Computed values

1. hexagonal ordered Ta0.5Nb0.5C (P-6m2), +2.25% biaxial strain in the (10-10) plane: DFT (PBEsol) cell volume per atom 11.7 Å³ per atom
2. SrHfCo2Ga10 (Pmmm): MACE-MPA-0 (machine-learned potential) cell volume per atom 17.3 Å³ per atom
3. calcite CaCO3 (R-3c): vdW-DF-cx+U cell volume per atom 12.3 Å³ per atom [experiment: volume 12.24 Å³/atom (diffraction)]
4. SnSi3O8 (C2): MACE-MPA-0+D3(BJ) (machine-learned potential) cell volume per atom 15.1 Å³ per atom
5. rhombohedral PbSnBi2 (R3m): PET-OMat-S (machine-learned potential) cell volume per atom 34.4 Å³ per atom
6. orthorhombic NaSi2N3 (Cmc21): PBE+D3(BJ) cell volume per atom 10.6 Å³ per atom [experiment: volume 10.59 Å³/atom (293 K, diffraction)]
7. SnZnS2 (P4/mmm): DFT (PBE) cell volume per atom 19.2 Å³ per atom
8. monoclinic HfMoS4 (C2/m): rev-vdW-DF2 cell volume per atom 19.6 Å³ per atom
9. LiMg (P4/mmm): vdW-DF cell volume per atom 20.7 Å³ per atom
10. tetragonal SrLa2Cu2O6 (I4/mmm): DFT (PBEsol) cell volume per atom 13.1 Å³ per atom
11. hexagonal Pd8In3Sn (P-6m2), at 12 GPa: CHGNet 0.3.0 (machine-learned potential) cell volume per atom 15.9 Å³ per atom
12. monoclinic RuPtNi2Ge4 (Pm), +0.75% biaxial strain in the (010) plane: DFT-LDA cell volume per atom 14.0 Å³ per atom